Calculated properties

Within HISS, Zn₃MgO₂S₂ (Pmm2, #25) is found to have a calculated band gap of 2.96 eV.
LaSeF (R-3m, #166) was studied in r2SCAN, where its calculated band gap equals 2.67 eV. Experiment gives LaSeF (P4/nmm) a band gap of 2.2 eV.
InB₃P₂Sb₂ (P3m1, #156) was studied in HISS (remark: doubtful), where its calculated band gap equals 0.22 eV.
MoLi₃O₃F₃ (R3, #146) was studied in DD-r²SCANH, where its calculated band gap equals 7.57 eV.
Al3BN2P2 (Pm) was studied in r2SCAN, where its calculated band gap equals 0.28 eV.
Within HISS+SOC, NbMoSe3Te (P3m1) (-1% biaxial strain in the (0001) plane) is found to have a calculated band gap of 0.00 eV.
Within B3LYP, Cd₄SnSe₅ (I-4, #82) ((001) plane strained biaxially by +3%, remaining dimensions unchanged) is found to have a calculated band gap of 2.15 eV.
Rb₃ClBr₂ (P-3m1, #164) was studied in PBEsol, where its calculated band gap equals 4.32 eV.
Within HISS, B1 YN (biaxial ε_∥ = +1%, (001) plane) is found to have a calculated band gap of 1.57 eV. Measurements on unstrained YN (Fm-3m) find a band gap of 1.5 eV.
Within HSE06, AgF2 (P21/c) is found to have a calculated band gap of 0.00 eV. Experiment gives AgF2 (alpha-AgF2, Pbca) a band gap of 2.2 eV (ceramic, spectroscopic ellipsometry).
Within HSE06, wurtz-stannite Cu₂MgSiSe₄ (+1.2% uniaxial strain parallel to [010]) is found to have a calculated band gap of 2.10 eV.
CdI2-type SiS₂ (+2.25% axial strain along [11-20] at fixed cross-section) was studied in r²SCAN+D3(BJ), where its calculated band gap equals 1.49 eV.
AuKSeS (Pmc2₁, #26) was studied in r2SCAN, where its calculated band gap equals 1.13 eV.
Within HSE06, NbTa₂LiO₈ (C2, #5) is found to have a calculated band gap of 4.79 eV.
Within LDA, Al₄InN₅ (I-4, #82) is found to have a calculated band gap of 2.96 eV. Experiment gives Al0.8In0.2N (alloy, P63mc) a band gap of 4.24 eV (film, along c, 300 K, spectroscopic ellipsometry).
HfGeO₄ (P-42₁m, #113) was studied in r2SCAN, where its calculated band gap equals 3.26 eV.
Within HSE06, Pb4S2SeTe (Cm) is found to have a calculated band gap of 1.45 eV.
Within mBEEF, L12 Pt₃Fe (+3% axial strain along [110] at fixed cross-section) (remark: not the ground state) is found to have a calculated band gap of 0.00 eV.
Within HSEsol, NbTaGeSi₃ (P4mm, #99) is found to have a calculated band gap of 0.00 eV.
Within r2SCAN, LuCuO2 (P63/mmc) (-1% biaxial strain in the (10-10) plane) is found to have a calculated band gap of 2.85 eV.
Rh₄Zr₄As₃P (P-43m, #215) was studied in LDA, where its calculated band gap equals 1.38 eV.
Within HSE06, Ru₂CaSiP (I4mm, #107) (same cell size and shape as SrRu₂SiP) is found to have a calculated band gap of 0.00 eV.
SnGa₂GeSe₂ (R3m, #160) was studied in SCAN+rVV10, where its calculated band gap equals 0.00 eV.
Within PBEsol, PtTa₂Ti (Ama2, #40) is found to have a calculated band gap of 0.00 eV.
Within r²SCAN+D4+SOC, ZnCu₂SiS₂Te₂ (C2, #5) (biaxial ε_∥ = -0.75%, (001) plane) is found to have a calculated band gap of 1.09 eV.
B2 PdMn (strained +1.8% in shear between [110] and [001]) was studied in PBEsol+DMFT (remark: not the ground state), where its calculated band gap equals 0.00 eV. Experiment gives unstrained PdMn (P4/mmm) a band gap of 0 eV (metallic, no gap).
In₂Pd₃ (I4/mmm, #139) (same cell size and shape as Pd₃Al₂) was studied in LAK, where its calculated band gap equals 0.00 eV.
Within vdW-DF-cx, Cu₃Sb (I4/mmm, #139) is found to have a calculated band gap of 0.00 eV.
AgZrHf (P4/nmm, #129) was studied in HSE06, where its calculated band gap equals 0.00 eV.
Within PBE0, Al₂GaScN₄ (Cmmm, #65) (+1.2% uniaxial strain parallel to [100]) is found to have a calculated band gap of 4.17 eV.
Within HSE06, pyroxene-type GaBiO₃ (biaxial ε_∥ = +1.5%, (010) plane) is found to have a calculated band gap of 3.08 eV.
VLa₂CdO₆ (R-3, #148) was studied in M06-SX, where its calculated band gap equals 3.49 eV.